Within PET-OMAD-S (machine-learned potential), SnSi3 [R-3m, no. 166] is found to have an average volume per atom of 24.8 A^3/atom. Within DFT (PBEsol), Cs3LuH3Br3 [R3m, no. 160] (at 1 GPa) is found to have an average volume per atom of 29.2 A^3/atom. alpha-AuO2F6 (uniaxial strain ε = -3% along [100]) was studied in r²SCAN+D3(BJ), where its average volume per atom equals 12.4 A^3/atom. When unstrained AuO2F6 (P-1) is measured, the volume is 13.06 Å³/atom (diffraction). Within PET-OMAD-S+D3(BJ) (machine-learned potential), W3MoS8 [P-6m2] is found to have an average volume per atom of 16.5 A^3/atom. Within PET-OMat-S (machine-learned potential), InAl7N8 [Cm, no. 8] (uniaxial strain ε = -0.8% along [100]) is found to have an average volume per atom of 11.2 A^3/atom. HfZr2NbO8 [Pmm2, no. 25] (uniaxial strain ε = -1.5% along [100]) was studied in PET-MAD-S 1.6 (machine-learned potential), where its average volume per atom equals 10.9 A^3/atom. TiMoN2 [P-6, no. 174] was studied in PET-OMat-S (machine-learned potential), where its average volume per atom equals 10.6 A^3/atom. Co2NBr [P3m1, no. 156] was studied in PET-OMat-S (machine-learned potential), where its average volume per atom equals 14.2 A^3/atom. Within MS2, zincblende SnGe is found to have an average volume per atom of 28.6 A^3/atom. Within DFT (PBEsol), HfZr2TiSi4 [Pmm2] (at 9 GPa) is found to have an average volume per atom of 15.5 A^3/atom. FePO3 [R3m, no. 160] ((0001) in-plane biaxial strain of -0.5%) was studied in DFT (PBEsol), where its average volume per atom equals 12.5 A^3/atom. Ni5AuSn2 [Amm2, no. 38] (uniaxial strain ε = -3% along [010]) was studied in DFT (PBEsol), where its average volume per atom equals 13.3 A^3/atom. Within MACE-MPA-0 (machine-learned potential), ZrCrN2 [P4/mmm, no. 123] is found to have an average volume per atom of 10.7 A^3/atom. Within DFT (PBE), Ba2MnCrO6 [P4/mmm, no. 123] is found to have an average volume per atom of 12.4 A^3/atom. KScSn2O6 [P4/mmm, no. 123] was studied in DFT (PBE), where its average volume per atom equals 13.1 A^3/atom. Within DFT (PBE), B2 YRh [Pm-3m] (at 4 GPa) is found to have an average volume per atom of 19.6 A^3/atom. Experimentally, YRh (Pm-3m) at ambient pressure has a volume of 19.77 Å³/atom (diffraction).